DFT results

## ReS2Se2V (space group P-6m2, #187)
PBE+D3(BJ) results
volume per atom: 18.2 A^3/atom

## Zr2HfTaGe4 (space group Pmmm), -1% biaxial strain in the (010) plane
PBE results
density of states within about 0.2 eV of the Fermi energy: 0.455 states/eV per atom
strain-induced change in total energy: 4.020 meV per atom
direction-averaged in-plane stress σ_ip (positive for tension): -3.393 GPa

## Al2BSb4Sc (space group P3m1, #156)
PBE results
volume per atom: 28.5 A^3/atom

## half-Heusler PdSbSc
PBE results
volume per atom: 21.6 A^3/atom

## Hf8O13 (space group R-3, #148)
PBEsol results
remark: doubtful
hole effective mass (harmonic mean over directions): 0.701 m_e

## GeO8SiZn4 (space group I-4, #82), +1.2% shear strain between [001] and [100]
HSE06@PBE results
calculated lowest direct band-gap energy E_dir: 4.330 eV

## Si3Sn5 (space group P-43m, #215)
PBE results
bulk modulus B_0: 49 GPa

## Mg5S6Zn (space group P4/mmm, #123)
MACE-MPA-0 (machine-learned potential) results
volume per atom: 17.6 A^3/atom

## Ni3Pd (space group Fm-3m, #225), at 3 GPa
PBE results
total magnetic moment per atom: 0.53 μB/atom
expt.: Ni0.75Pd0.25 (alloy, Fm-3m) at ambient pressure: saturation moment per atom 0.59 μB

## NaCu3O2 (space group R-3m), on the lattice of InCu3O2
PBEsol results
remark: doubtful
average Na-site bond length (2 nearest neighbors): 2.443 Å

## Ge2Al2O5 (space group P-3m1)
rVV10 results
formation energy per atom: -1.92 eV atom⁻¹

## K2SbNbO6 (space group Pm), +3% shear strain between [100] and [010]
r²SCAN results
strain-induced change in total energy: 4.033 meV per atom
shearing stress: 3.195 GPa

## cubic aluminum phosphide
BLYP+D3(BJ) results
calculated lowest direct band-gap energy E_dir: 3.732 eV
expt.: smallest direct gap 3.63 eV (zincblende, 4 K, optical)

## HZO (HfZrO4) (space group P-4m2, #115)
r²SCAN results
remark: without LO-TO splitting
highest Γ-point phonon frequency: 660 cm⁻¹

## rock-salt strontium telluride (space group Fm-3m, #225), +2.4% uniaxial strain along [001]
SevenNet-0 (machine-learned potential) results
strain-induced change in total energy: 3.293 meV per atom
σ (uniaxial, tension positive): 1.108 GPa

## InGa2N3 (space group Cm), -3% uniaxial strain along [010]
PBEsol results
unit-cell parameter a: 14.58 Å
unit-cell parameter b: 3.183 Å
unit cell dimension c: 6.600 Å
crystallographic density D_x: 6.592 g/cm3
avg. NN distance r_NN: 1.971 Å
shortest In–neighbor distance in the first coordination shell: 2.111 Å

## Al3Ga3PSb5 (space group P3m1, #156)
PET-MAD-S 1.6 (machine-learned potential) results
elastic stiffness constant C44: 28.71 GPa
Poisson's ratio (Voigt–Reuss–Hill average): 0.256
Vickers hardness H_V from an empirical formula: 4.821 GPa
isotropic aggregate V_P: 4.570 km/s
transverse elastic wave velocity in the polycrystal: 2.618 km/s
elastic Debye temperature θ_D: 286.4 K

## Ge2Si2Ti3V (space group Pm, #6)
vdW-DF-cx results
volume per atom: 15.0 A^3/atom

## SSe2Sn2Te (space group P3m1, #156), at 8 GPa
PBE+D3(BJ) results
density of states within about 0.2 eV of the Fermi energy: 0.533 states/eV per atom

## PbSnTe2 (space group R-3m, #166)
r²SCAN results
volume per atom: 33.6 A^3/atom

## Al2AsSb (space group P-4m2, #115), +1% biaxial strain in the (001) plane
PBEsol results
unit-cell parameter a: 4.227 Å
unit cell dimension c: 5.859 Å
crystallographic density D_x: 3.976 g/cm3
avg. NN distance r_NN: 2.542 Å
shortest Sb–neighbor distance in the first coordination shell: 2.635 Å
longest Sb bond length in the first coordination shell: 2.635 Å

## RhCo (space group P-3m1)
PET-OMat-S (machine-learned potential) results
formation energy per atom: 0.04 eV atom⁻¹

## Sc2Ge2Te5 (space group P-3m1), +1.6% biaxial strain in the (10-10) plane, other dimensions held
LDA results
strain-induced change in total energy: 3.765 meV per atom
direction-averaged in-plane stress σ_ip (positive for tension): 1.288 GPa

## C2Se2Zn (space group Pc, #7)
PBEsol results
unit-cell parameter a: 5.231 Å
unit-cell parameter b: 4.406 Å
unit cell dimension c: 6.840 Å
crystallographic density D_x: 5.454 g/cm3
avg. NN distance r_NN: 1.814 Å
lattice angle β of the conventional cell: 107.2 deg